First-principles data

GeO₆Sb₂ (space group P312) by r2SCAN+D4 => density 6.21 g/cm³, energy above competing phases 98 meV/atom
BiHf₂NaO₆ (space group Pmc2₁) by HSE06 => calculated band gap 4.90 eV
AuCTi₂ (space group P6₃/mmc) by r2SCAN => volume 13.8 Å³/atom
mercuric bromide (space group Pnma) by r2SCAN+rVV10 => formation energy -0.53 eV/atom; vs measured: HgBr2 (orthorhombic, Cmc21): formation enthalpy -170.7 kJ/mol, or -0.5897 eV/atom (298.15 K)
Ge₃MnRe (space group Pnc2) by r2SCAN => density 9.85 g/cm³, energy above competing phases 108 meV/atom, cohesive energy 4.44 eV/atom, states at Fermi level 0.22 per eV per atom
AgAuF₉ (space group Cm) by PBE => density 3.87 g/cm³, energy above competing phases 10 meV/atom, cohesive energy 2.27 eV/atom, states at Fermi level 0.83 per eV per atom
Dy₂S₂Se (space group Immm) by HSE06 (remark: 4f levels left out) => calculated band gap 2.59 eV
GeTe₃Tl₂ (space group C2/m) by HSEsol => calculated band gap 0.61 eV
scheelite-type lead tungstate (space group I4₁/a) by r2SCAN+rVV10 => volume 14.8 Å³/atom; vs measured: volume 14.91 Å³/atom (1 K, diffraction)
RbBa2Nb3O10 (space group Cmcm) by r2SCAN => density 5.34 g/cm³, energy above competing phases -3 meV/atom, cohesive energy 6.33 eV/atom
F₆Rb₂Re (space group Fm3̄m) by r2SCAN+rVV10 => volume 17.1 Å³/atom
AsBaGe₂Pt (space group I4mm) by r2SCAN => formation energy -0.74 eV/atom